Calculated properties

- cubic BaFeO3 (Pm-3m), at 6 GPa: DFT-HSE06 net magnetization 0.80 μB/atom; vs measured: BaFeO3 (cubic perovskite, Pm-3m) at ambient pressure: saturation moment per atom = 0.7 μB (powder, in a saturating field, magnetisation)
- Lu3ScB8 (P6/mmm): PET-OMat-S (machine-learned potential) formation enthalpy -0.71 eV/atom
- In5AlP2As4 (R3): DD-RSH-CAM calculated band gap 1.16 eV
- GaAl4P2As3 (I-4m2), +0.75% uniaxial strain along [110]: rev-vdW-DF2 calculated direct band gap 1.463 eV
- LaPtZnAl2 (I4mm): DFT-HSE06 bulk elastic modulus 90 GPa
- MoO3 (Pnna): DFT-HSE06 calculated band gap 3.13 eV; vs measured: MoO3 (α, orthorhombic): band gap = 3.0 eV (bulk, approximate value)
- Sr5MgS6 (C2/m), -2.4% uniaxial strain along [010]: DFT-PBEsol average volume per atom 24.8 Å^3/atom
- VIr2Ni2 (C2/m): vdW-DF3-opt1 (remark: doubtful: the average over energy may be far from the value at the Fermi level itself, and can even change the other way) density of states N(E) averaged over approximately EF ± 0.2 eV 1.306 states/eV per atom
- Fr4Na4Te3Se (I4mm), +2% uniaxial strain along [110]: PET-MAD-S 1.6 (machine-learned potential) strain energy 0.832 meV/atom, σ_uniaxial (tensile > 0) 0.354 GPa
- Nb2Ni (Fmmm): r2SCAN+rVV10 density of states N(E) averaged over approximately EF ± 0.2 eV 0.781 states/eV per atom, mean magnitude of the group velocity on the Fermi surface 4.704 10⁵ m/s
- IrPdCuGa (F-43m): DFT-PBEsol formation enthalpy -0.32 eV/atom
- LaScNi2Sn2 (P-3m1): DFT-PBEsol resistivity–mean free path product in the basal plane 18.30 10⁻¹⁶ Ω m², ρ0 × λ (∥ c) 20.36 10⁻¹⁶ Ω m², ν (Hill average) 0.284, longitudinal sound speed in the polycrystalline material 4.667 km/s, polycrystalline shear wave velocity 2.561 km/s, θD from elastic constants 311.6 K
- Ag2HgSiS2Te2 (Fmm2): DFT-r2SCAN calculated direct band gap 0.302 eV
- Sr2Pt2Sn (Immm): DFT-HSE06 calculated band gap 0.00 eV
- Ga6ScAlO12 (R-3): DFT-PBEsol polycrystalline shear wave velocity 3.625 km/s, θD from elastic constants 561.0 K
- Cd3Zn2Al (Cmmm): HSE03 average volume per atom 19.8 Å^3/atom
- TiSi2C3 (P3m1), -1% uniaxial strain along [0001]: DFT-PBEsol strain energy 1.419 meV/atom, σ_uniaxial (tensile > 0) -3.931 GPa
- Al4SbBi3 (P-43m): DFT-HSE06 (remark: without LO-TO splitting) maximum zone-center phonon frequency (no LO-TO splitting) 329 cm^-1
- LaSc3S4 (Pm-3m): HSE12 calculated band gap 0.00 eV
- VTi3C2N2 (P4/mmm): GFN1-xTB (tight binding) bulk elastic modulus 252 GPa
- HfTa3Ga4Sb4 (I4mm): PET-MAD-S 1.6 (machine-learned potential) bulk elastic modulus 105 GPa
- Cu2Ag3 (C2/m): MACE-MPA-0 (machine-learned potential) (remark: without LO-TO splitting) maximum zone-center phonon frequency (no LO-TO splitting) 164 cm^-1
- Mg2GaGe (Amm2): DFT-HSE06 (remark: doubtful: it includes the strain energy of another functional's geometry) formation enthalpy -0.17 eV/atom
- GaAl2As2P (I-4m2): DFT-PBEsol polycrystalline shear wave velocity 3.343 km/s, θD from elastic constants 395.2 K